First-principles data

formula	symmetry	case	functional	remark	result	expt.
trigonal In3Al3As5Sb	P3m1	in the In3Al3P5Sb lattice	DFT-PBEsol	-	reflectance (589 nm) 37.18 %; n at 589 nm 4.064; optical constant k at λ = 589 nm 0.483; n at 193 nm 1.076; optical constant k at λ = 193 nm 2.564	-
monoclinic Sc2TaC2	C2/c	(001) in-plane biaxial strain of -1%	hybrid DFT (HSE06)	-	theoretical bandgap energy 0.00 eV	-
monoclinic phenyl cyanide (C7H5N)	Pc	-	HSE06+D3	-	volume per atom 10.6 Å³ per atom	volume = 10.72 Å³/atom (135 K, diffraction)
Co2Pt2CuRu2	Pm	-	SevenNet-l3i5 (machine-learned potential)	without LO-TO splitting	highest optical phonon frequency at Γ 310 cm⁻¹	-
tetragonal Tl2ZnF4	I4/mmm	-	WC	-	m_e* 0.48 m_e	-
tetragonal MgCoCu2B	P4/mmm	-	hybrid DFT (HSE06)	-	volume per atom 11.9 Å³ per atom	-
tetragonal plutonium antimonide (PuSb)	P4/mmm	-	TM	-	E_form -0.87 eV per atom	PuSb (Fm-3m): formation enthalpy = -150 kJ/mol (298 K)
tetragonal BaPdBN	P4/nmm	in the CaPdBN lattice	hybrid DFT (HSE06)	-	theoretical bandgap energy 0.00 eV	-
rhombohedral BaSrSTe	R3m	-	DFT (LDA)	-	volume per atom 32.9 Å³ per atom	-
rhombohedral Ca4N2ClI	R-3m	-	hybrid DFT (HSE06)	-	E_form -1.44 eV per atom	-
orthorhombic HfZr6In	Amm2	under uniaxial strain of -0.8% in the [001] direction	DFT (r2SCAN)	-	density of electronic states g(E) within roughly 0.4 eV on either side of the Fermi level 1.153 states/eV per atom; strain energy 0.440 meV per atom; σ_uniaxial (tensile > 0) -0.879 GPa	-
rhombohedral Y2GeCl2	R-3m	-	rev-vdW-DF2	-	E_form -1.79 eV per atom	-
GaInPAs	Pmm2	at 0.5 GPa	hybrid DFT (HSE06)	-	longest P–neighbour distance in the first coordination sphere 2.539 Å; volumetric change -0.568 %	-
tetragonal Pd7PbP2	I4/mmm	(001) in-plane biaxial strain of -1.2%	rSCAN	doubtful	density of electronic states g(E) within roughly 0.2 eV on either side of the Fermi level 0.405 states/eV per atom	-
ScIr2Cd	Fm-3m	on the lattice of ScIr2In	DFT-PBEsol	-	density of electronic states g(E) within roughly 0.2 eV on either side of the Fermi level 0.532 states/eV per atom; mean Fermi velocity ⟨v_F⟩ 5.959 10⁵ m/s	-
Co3PtNi4	Cm	-	hybrid DFT (HSE06)	-	theoretical bandgap energy 0.00 eV	-
orthorhombic ordered Hf2In0.5Ga0.5	Cmmm	under uniaxial strain of +2.4% in the [010] direction	rSCAN	-	theoretical bandgap energy 0.00 eV	-
rhombohedral MgHgBe2Te4	R3m	-	DFT (r2SCAN)	-	volume per atom 28.3 Å³ per atom	-
triclinic C10H8Br2F2Sb2Ni	P-1	in the C10H8Br2F2Sb2Pt lattice	rVV10	-	density of electronic states g(E) within roughly 0.4 eV on either side of the Fermi level 0.159 states/eV per atom; electron spin polarization in an energy window around E_F -8.26 %; highest spin magnetic moment among all atomic sites 0.522 μB	-
cubic Pd7Cd	Fm-3m	(110) in-plane biaxial strain of -2.4%	PET-OMat-S (machine-learned potential)	-	strain energy 11.90 meV per atom; average in-plane stress (tensile positive) -4.850 GPa	-
monoclinic Ag4Hf2Se5S	Pm	-	DFT (r2SCAN)	doubtful: it includes the strain energy of another functional's geometry	E_form -0.80 eV per atom	-
triclinic C20H10N4S2	P-1	-	rVV10	-	hole effective mass (harmonic mean over directions) 5.831 m_e	-
tetragonal Ti2Cu2WRu3	P4mm	-	DFT-PBEsol	-	lowest q = 0 optical phonon frequency ν_opt (minus sign if imaginary) 87.02 cm⁻¹	-
monoclinic oxygen (O)	C2/c	-	r2SCAN+D3(BJ)	doubtful: it relaxed to a cell whose proportions differ from the given one's by over 8%	volume per atom 13.6 Å³ per atom	-